compound  symmetry  system  functional  remark  result  lab value
Si₂Sn  Fm3̄m  -  optB86b-vdW  -  heat of formation 0.74 eV per atom  -
Fe3Co4Ni5  Pmm2  -  EAM (force field)  -  bulk modulus K 160 GPa  -
Ag₈Ni  I4/mmm  ε_biax = -1.5% in the (001) plane  MVS  -  density of states within about 0.2 eV of the Fermi energy 0.320 states/eV per atom  -
Ag₂VZn₅  I4/mmm  -  r2SCAN  -  ρ 8.333 g/cc; mean distance to the closest neighbouring atom 2.684 Å; cell parameter a 3.888 Å; unit-cell edge length c 15.65 Å; average distance from the Zn site to its 12 nearest neighbors 2.748 Å  -
Cu₂In₂Mg₃  R3̄m  -  PBEsol  without LO-TO splitting  top zone-centre optical mode 279 cm-1  -
SrCuS2  P4/mmm  -  TPSS  doubtful: it includes the strain energy of another functional's geometry  heat of formation -1.08 eV per atom  -
Ge₂Rb₂Se₅  P2₁/c  -  HSE06  -  CBM effective mass 0.40 m0  -
Al₄Co₅Cu  P4/mmm  at p = 2.5 GPa  rVV10  -  net magnetization 0.07 μB per atom  -
BaLaPd2P2  P-3m1  -1.2% biaxial strain in the (0001) plane  HSE06  -  density of states within about 0.2 eV of the Fermi energy 0.178 states/eV per atom  -
BPd₂  Pnnm  at p = 4 GPa  vdW-DF-cx  -  density of states within about 0.2 eV of the Fermi energy 0.274 states/eV per atom  -
CoRh₅  P3̄m1  ε_biax = +1% in the (0001) plane  rVV10  -  net magnetization 0.35 μB per atom  -
Mg₂PbS₃  P3̄m1  -  MACE-MPA-0 (machine-learned potential)  -  heat of formation -1.08 eV per atom  -
AgIr₂Zn₅  I4/mmm  [100] axis strained uniaxially by -1%  LDA  -  computed band gap Eg 0.00 eV  -
BBr₄Na  Cmcm  -  r2SCAN  -  heat of formation -1.08 eV per atom  -
Co2Ge  Pnma  -1.6% uniaxial strain along [010]  PBEsol  -  cell parameter a 4.970 Å; unit-cell edge length b 3.710 Å; unit-cell edge length c 7.175 Å; ρ 9.564 g/cc; mean distance to the closest neighbouring atom 2.332 Å; minimum first-shell distance around Ge 2.316 Å  Co2Ge (orthorhombic Co2Si-type, Pnma): a = 5.02, b = 3.82, c = 7.26 Å (XRD, on the paper's own axes); unstrained Co2Ge (hexagonal, P63/mmc): density 8.91 g/cm³
bismuth monotelluride (BiTe)  F4̄3m  -  PET-OMAD-S (machine-learned potential)  -  heat of formation 0.31 eV per atom  BiTe (P-3m1): formation enthalpy -34 kJ/mol (298 K, EMF of concentration cells)
AgGaIrZn  F4̄3m  -  LDA  -  minimum optical phonon frequency ω_min at the Γ point (imaginary modes negative) 120.7 cm-1  -
Se₂Te₂TiZr  P3m1  -  LDA  doubtful: it includes the strain energy of another functional's geometry  heat of formation -1.00 eV per atom  -
Cd5Hg2S6Se  R3m  -  Stillinger-Weber (force field)  -  bulk modulus K 61 GPa  -
Cd₄SeTe₄Zn  I4̄m2  -  PBEsol  -  heat of formation -0.41 eV per atom  -
Mg3Lu4Al  P4/mmm  -  r²SCAN+D3(BJ)+SOC  -  mean atomic volume 23.9 Å3/atom  -
Ag₅Al₄  P1̄  [001] axis strained uniaxially by +0.75%  PBEsol  -  density of states within about 0.2 eV of the Fermi energy 0.214 states/eV per atom; strain energy per atom 0.342 meV atom⁻¹; applied uniaxial stress (σ > 0 for tension) 1.017 GPa  -
NiCu6Al  P4/mmm  -  EAM (force field)  -  C44 45.13 GPa; ν_VRH 0.360; longitudinal wave velocity of the polycrystalline aggregate 4.110 km/s; polycrystalline transverse sound velocity 1.922 km/s; Debye temperature derived from elastic moduli 278.8 K  -
MgCu4Sn-type MgNi₄Y  -  -  PBEsol  -  mean atomic volume 13.7 Å3/atom  -